First-principles data

GW (G0W0 from PBE) gives tetragonal bismuth oxyselenide (space group I4/mmm) a computed band gap Eg of 1.11 eV.
WC gives vacancy-ordered double perovskite cesium hexachloroplatinate (space group Fm-3m) a computed minimum direct energy gap of 1.762 eV. Experiment gives it an optical gap of 2.16 eV (powder).
PBEsol predicts that orthorhombic In2GaBi3 (space group C222) (+0.8% biaxial strain parallel to (100)) has an atomic volume of 28.3 Å^3/atom.
PBEsol gives rhombohedral Co3Au3Sn2 (space group R-3m) an electronic density of states near the Fermi level (within about 0.2 eV) of 0.901 states/eV per atom, a spin polarisation of the electronic states near the Fermi level of -55.35 % and a largest local magnetic moment (spin contribution) of 1.676 μB.
Stillinger-Weber (force field) gives Zn5HgS6 (space group P3m1) a bulk modulus B of 78 GPa.
HSE06@PBE gives monoclinic ordered Hf0.5Zr0.5Ge2SiO8 (space group C2/m) (-2.25% biaxial strain parallel to (001)) a computed minimum direct energy gap of 3.828 eV.
MACE-MPA-0 (machine-learned potential) predicts that monoclinic GeTi2O6 (space group C2) (remark: without LO-TO splitting) has a highest optical phonon frequency at Γ of 882 cm^-1.
PBE predicts that tetragonal Fe8Co7Ni (space group P4/mmm) (+2% biaxial strain parallel to (001)) has a lattice strain perpendicular to the (001) planes of -2.355 %.